Crystal; Space group; Theory; Compression modulus [GPa]; experiment
half-Heusler YPtSb; -; DFT (r2SCAN); 108; -
CrB; Cmcm; DFT (r2SCAN); 266; bulk modulus 269 GPa (powder, X-ray diffraction under hydrostatic compression)
FeCoBeP; P4/nmm, No. 129; DFT (PBE); 246; -
HfNiRhSi; P63mc; DFT (PBE); 183; -